DFT results

IrAl [P3m1], neutral vacancy on the iridium sublattice (site 1 of 4), -3% biaxial (0001) strain, 32-atom supercell, Ir-rich conditions by PET-MAD-S 1.6 (machine-learned potential) → energy of formation 1.84 eV
Ti2TaNbAl12 [Pmmm], neutral Al vacancy (site 6 of 6), 32-atom cell by r2SCAN+rVV10 → DOS within ~0.4 eV of E$_F$ 0.421 states/eV per atom
Mg2Cl3Br [P-6m2], (11-20) surface, 8.6 Å film by PBE+D3(BJ) (remark: doubtful: it includes the strain energy of another functional's geometry) → surface energy γ 0.13 J/m2
HfMoCN [P3m1], neutral hafnium-on-molybdenum antisite defect, 36-atom cell, chemical potentials of the pure elements by DFT (PBEsol) → energy of formation -0.18 eV
AlBN$_2$ [Cm], (010) slab, 4.1 Å slab by DFT (PBEsol) → CBM depth below vacuum 3.64 eV
ordered Al$_{0.5}$Ga$_{0.5}$N [P$\bar{4}$m2], (100) slab, 11.0 Å slab by PBE+D3(BJ) → VBM depth below vacuum 5.58 eV
ordered PbSe$_{0.4}$Te$_{0.6}$ [C2/m], (010) slab, 12.6 Å slab by r2SCAN meta-GGA → VBM depth below vacuum 4.59 eV
Li$_2$ZnSi$_3$ [P3m1], (11$\bar{2}$0) slab, 6.1 Å slab by DFT (PBEsol) (remark: doubtful: it includes the strain energy of another functional's geometry) → surface energy γ 0.93 J/m2
IrPtGe2 [Pmn21] by MACE-MPA-0 (machine-learned potential) → volume 16.3 Å^3/atom
AgCu$_2$Al$_3$ [C2], (100) slab, 4.5 Å slab by optB88-vdW (remark: doubtful: it includes the strain energy of another functional's geometry) → surface energy γ 0.78 J/m2
AlB3N4 [Pm], neutral N vacancy (site 3 of 4), 32-atom cell, from the pure elements by rev-vdW-DF2 → energy of formation 4.56 eV
cubic K2SiF6 [Fm-3m], (110) surface, 5.7 Å film by HSE06@PBE → calculated band gap 8.90 eV [lab value: bulk K2SiF6 (Fm-3m): optical gap 9.6 eV (powder, 7.3 K, exciton peak in synchrotron VUV luminescence excitation spectrum)]
hcp Rh [P63/mmc], (0001) surface, 10.8 Å film by rSCAN → calculated band gap 0.00 eV [lab value: bulk Rh (Fm-3m): band gap 0 eV (a metal, no gap)]
ordered WGe$_{0.5}$Si$_{1.5}$ [Amm2], (010) slab, 11.5 Å slab by DFT (PBE) → work function 4.34 eV
ordered PbS$_{0.5}$Te$_{0.5}$ [P3m1], (11$\bar{2}$0) slab, 8.6 Å slab by DFT (PBE) → calculated E$_g$^dir 0.975 eV
Mg$_2$CdZn$_2$Te$_5$ [Imm2], (010) slab, 8.9 Å slab by DFT-LDA → calculated band gap 1.97 eV